Computed values

With revTPSS, we obtain for Heusler Co2FeGe a local spin moment on Co of 1.43 μB and a local spin moment on Fe of 2.91 μB. As measured, it has an ordered moment of 2.56 μB (for Fe, 5 K, powder neutron diffraction).